[HSE06@PBE] Ge2Si3C5 [P3m1], +3% biaxial strain in the (0001) plane, other dimensions held: theoretical smallest direct gap = 4.135 eV
[GW (G0W0@LDA)] cubic aluminium nitride [Fm-3m, no. 225]: theoretical smallest direct gap = 7.302 eV [experiment: AlN (F-43m): smallest direct gap 5.93 eV (film, spectroscopic ellipsometry)]
[WC] orthorhombic GeSnO4 [Cmmm, no. 65]: theoretical smallest direct gap = 0.869 eV
[PBE] Ti2CO2 [I-4m2], +3% uniaxial strain along [100]: theoretical smallest direct gap = 0.877 eV
[r²SCAN] zinc orthosilicate-II, +0.75% (001) biaxial strain: theoretical smallest direct gap = 3.459 eV [experiment: unstrained Zn2SiO4 (willemite, R-3): band gap 5.4 eV]
[PBE0@PBE] hexagonal AlBNAs [P-6m2, no. 187], lattice fixed to that of GaBNAs: theoretical smallest direct gap = 1.605 eV
[r²SCAN] monoclinic La2YCu3O6 [C2/m, no. 12], lattice fixed to that of YIn2Cu3O6: theoretical smallest direct gap = 2.745 eV
[PBE0@PBE] monoclinic K3TaNb2O9 [Cm, no. 8]: theoretical smallest direct gap = 4.952 eV